How well do first-principles methods describe La5Sn4 (Pnma)?

### Volume
| source | value | notes |
|---|---|---|
| r2SCAN | 33.72 Å³/atom | calculated |
| expt. | 32.83 Å³/atom | diffraction |